Simulation summary

Within PET-MAD-S 1.6 (machine-learned potential), MoTi [Cmmm] is found to have a volume of 16.0 Å³/atom.

Within PET-OMAD-S+D3(BJ) (machine-learned potential), BiSbSeTe2 [C2/m] is found to have a volume of 28.9 Å³/atom.

trigonal Te was studied in DFT (LDA), where its volume equals 31.5 Å³/atom. As measured, it has a volume of 33.77 Å³/atom (diffraction).

Within PET-OMat-S (machine-learned potential), Si6Ge5C [P1] is found to have a volume of 19.5 Å³/atom.

Within PET-OMat-S (machine-learned potential), YAgIn [I4mm] is found to have a volume of 23.7 Å³/atom.

FeAl [Pm-3m] was studied in MACE-MPA-0 (machine-learned potential), where its volume equals 11.7 Å³/atom. In experiments on it, the volume is 12.32 Å³/atom (diffraction).

Within DFT-PBEsol, Au2P3TeI2 [Pm] is found to have a volume of 25.1 Å³/atom.

KNaSbNbO6 [F-43m] was studied in SevenNet-0 (machine-learned potential), where its volume equals 13.0 Å³/atom.

zincblende BiGa was studied in DFT-PBEsol, where its volume equals 31.7 Å³/atom.

MgCsBr3 [P63/mmc] was studied in DFT-r2SCAN, where its volume equals 33.2 Å³/atom.

Cd6Te5Se [Cm] was studied in DFT-PBEsol, where its volume equals 33.2 Å³/atom.

rocksalt GeS [Fm-3m] was studied in PET-MAD-S 1.6 (machine-learned potential), where its volume equals 19.9 Å³/atom. Measurements on GeS (Pnma) find a volume of 20.48 Å³/atom (diffraction).

Within PET-MAD-S 1.6 (machine-learned potential), ordered Ta0.5Nb0.5N [Imm2] is found to have a volume of 10.8 Å³/atom.

Within PET-MAD-S 1.6 (machine-learned potential), HgAg2SiTe4 [I-42m] is found to have a volume of 31.7 Å³/atom.

Within DFT-r2SCAN, ordered ZnSi0.75Ge0.25N2 [P1] is found to have a volume of 11.1 Å³/atom.

ordered Al0.75Ga0.25P0.5As0.5 [R3m] was studied in DFT-PBE, where its volume equals 22.2 Å³/atom.